## Nb5P3 in Pnma, no. 62
optB88-vdW//rev-vdW-DF2 results
remark: not checked against measurements
formation energy per atom (from solid Nb and black phosphorus): -0.9 eV per atom

## C14 Zn2Ti
rev-vdW-DF2 results
remark: not checked against measurements
formation energy per atom: -0.2 eV per atom

## CoO in R3m, no. 160
r2SCAN+rVV10//rev-vdW-DF2 results
remark: not checked against measurements; has imaginary modes; open d shells are described poorly without a U
formation energy per atom: -1.2 eV per atom
lab value: CoO (cubic, Fm-3m): formation enthalpy -239.3 kJ/mol, or -1.24 eV/atom (298 K)

## Hf2Si in I4/mcm, no. 140
RPBE//rev-vdW-DF2 results
formation energy per atom: -0.7 eV per atom
lab value: formation enthalpy -188.3 kJ/mol

## Nb4C3 in Pm-3m, no. 221
RPBE//rev-vdW-DF2 results
remark: not checked against measurements; has imaginary modes
formation energy per atom: -0.4 eV per atom

## MoC in P-6m2, no. 187
PBEsol on r2SCAN geometries results
formation energy per atom (against diamond): -0.2 eV per atom

## RuO2 in P42/mnm, no. 136
PBEsol on rescaled r2SCAN geometries results
remark: run without spin, though r2SCAN would give the crystal moments
formation energy per atom: -1.1 eV per atom
lab value: formation enthalpy -313.5 kJ/mol (298.15 K, solid-electrolyte emf with measured heat capacities)

## ZnI2 in I41/acd, no. 142
optB88-vdW//rev-vdW-DF2 results
remark: not checked against measurements
formation energy per atom (from solid Zn and I₂ gas): -0.9 eV per atom

## Mo8O23 in P2/c
optB88-vdW//rev-vdW-DF2 results
remark: not checked against measurements
formation energy per atom: -2.2 eV per atom
lab value: formation enthalpy -5823.8 kJ/mol (298 K)

## MoOCl3 in P21/c, no. 14
r2SCAN+rVV10//rev-vdW-DF2 results
remark: not checked against measurements; has imaginary modes; open d shells are described poorly without a U
formation energy per atom (from solid Mo and O₂ gas and Cl₂ gas): -1.4 eV per atom

## TiSi2 in Fddd, no. 70
RPBE on rescaled r2SCAN geometries results
formation energy per atom: -0.5 eV per atom
lab value: formation enthalpy -0.59 eV per atom (give or take 0.029, by high-temperature calorimetry)